- ordered Cs0.2K0.4Rb0.4F (C2/m): r²SCAN mean atomic volume 21.9 Å3/atom
- calcium difluoride (Fm-3m), +1.12% shear, axes [001] and [110]: PBEsol lowest zone-centre optic mode frequency (negative when imaginary) 243.6 cm-1, Tr(κL)/3 at 300 K 8.602 W m⁻¹ K⁻¹, isotropic average of the lattice thermal conductivity tensor at 300 K in the absence of isotopic disorder 8.639 W m⁻¹ K⁻¹ [measured: unstrained CaF2 (Fm-3m): thermal conductivity = 9.7 W/(m K) (295 K, two-strip method)]
- ordered InP0.75As0.25 (Pmm2): PET-OMat-S (machine-learned potential) mean atomic volume 27.2 Å3/atom
- PRhTi (F-43m): r²SCAN mean atomic volume 15.7 Å3/atom